{"compound": "orthorhombic Ti3TaSi4", "space_group": "Pmmm, #47", "system": "P = 1.5 GPa", "method": "DFT-PBEsol", "calculated VBM–CBM gap [eV]": 0.00}
{"compound": "tetragonal SnZrSrBaO6", "space_group": "P42/mmc, #131", "method": "HSE06@PBE", "calculated VBM–CBM gap [eV]": 5.40}
{"compound": "α-Si3N4", "method": "PBE0@PBE", "calculated VBM–CBM gap [eV]": 6.80, "measured": "optical gap 5.6 eV (powder, diffuse reflectance edge)"}
{"compound": "tetragonal SnZr2HfS8", "space_group": "I-4, #82", "method": "DFT-PBE", "calculated VBM–CBM gap [eV]": 0.92}